DFT results

Sr3Ru2O7 (I4/mmm) by r2SCAN meta-GGA → average DOS within approximately ±0.4 eV of the Fermi level 0.260 states/eV per atom, spin polarisation in the vicinity of the Fermi level -80.86 %
Cs2KAlI6 (Fm-3m) by r2SCAN meta-GGA → calculated density 3.991 g/cm3, mean nearest-neighbour distance 3.135 angstrom, a-axis lattice constant 12.21 angstrom, mean Al-site bond distance (CN = 6) 2.766 angstrom
CdZnGa4O8 (F-43m) by DFT (PBEsol) → Poisson's ratio from the Hill-averaged bulk and shear moduli 0.339, isotropic aggregate V_P 6.466 km/s, v_t (polycrystal) 3.195 km/s, Debye characteristic temperature from elastic data 480.4 K
Sr2TiRuO6 (I4/m) by LAK (remark: doubtful: it includes the strain energy of another functional's geometry) → enthalpy of formation -2.83 eV atom⁻¹
InGaPAs (R3m), -1.2% biaxial strain in the (0001) plane by DFT-LDA → volume per atom 23.0 Å³/atom
Co2NiCu2 (P3m1), +1.5% uniaxial strain along [0001] by DFT (PBEsol) → mean transverse normal strain -0.322 %
ordered Mo0.75W0.25Te2 (Imm2) by r2SCAN+rVV10 → volume per atom 25.8 Å³/atom
B4NPSb2 (R3m), at 1 GPa by DFT (PBEsol) → average DOS within approximately ±0.2 eV of the Fermi level 0.073 states/eV per atom
antifluorite Mg2Ge (Fm-3m), at 1 GPa by r2SCAN meta-GGA → hole effective mass (harmonic mean over directions) 0.207 m0, melting temperature 1516 K [expt.: Mg2Ge (CaF2 type, Fm-3m) at ambient pressure: hole mass = 0.31 m_e (single value for the two degenerate upper valence bands); Mg2Ge (Fm-3m) at ambient pressure: melting point = 1388 K]
Li4OI2, nanosheet by PW91 → calculated energy gap 4.49 eV
Sr2HfZrO6 (I4/m), -0.8% biaxial strain in the (001) plane by DFT (PBEsol) → volume per atom 13.4 Å³/atom
MnCr2O4 (F-43m) by DFT-LDA → magnetization M 0.86 μB per atom [expt.: MnCr2O4 (spinel, Fd-3m): saturation moment per atom = 0.166 μB (0 K)]
hexagonal CuSe, -0.75% biaxial strain in the (0001) plane by r2SCAN meta-GGA → average DOS within approximately ±0.4 eV of the Fermi level 0.312 states/eV per atom, E_strain 1.587 meV atom⁻¹, direction-averaged in-plane stress σ_ip (positive for tension) -1.524 GPa
Nb4CN3 (Cmmm) by DFT (PBEsol) → average DOS within approximately ±0.2 eV of the Fermi level 0.420 states/eV per atom
Pd5Cu2 (C2/m), +1.8% shear strain between [100] and [010] by DFT (PBE) → mean nearest-neighbour distance 2.657 angstrom, minimum first-shell coordination distance d_min of Pd 2.629 angstrom, distance from Pd to its farthest first-shell neighbor 2.868 angstrom
4H-SiC (P63mc), -3% biaxial strain in the (0001) plane by GFN1-xTB (tight binding) → hole effective mass (harmonic mean over directions) 1.049 m0, E_strain 32.91 meV atom⁻¹, direction-averaged in-plane stress σ_ip (positive for tension) -16.26 GPa [expt.: unstrained SiC (4H, P63mc): hole mass = 1 m_e (300 K)]